How well do first-principles methods describe Cu3Nb2O8 (P-1)?

Highest zone-center phonon (calculated without LO-TO splitting)
- calculated, r²SCAN: 796 cm⁻¹
- calculated, r²SCAN+U: 808 cm⁻¹
- measured: 886 cm⁻¹ (powder, 295 K, Raman)

Lattice thermal conductivity at 300 K
- calculated, r²SCAN: 3.6 W/(m K)
- measured: 6.1 W/(m K) (thermal conductivity, polycrystal, 95% dense, 295 K, xenon flash)

Static dielectric constant
- calculated, r²SCAN+U, with HSE06's ε∞: 15.1
- calculated, r²SCAN and HSE06: 10.9
- measured: 15.1 (polycrystal, 95% dense, Hakki-Coleman microwave resonator)

Néel temperature
- calculated, r²SCAN+U: 9.1 K
- measured: 26 K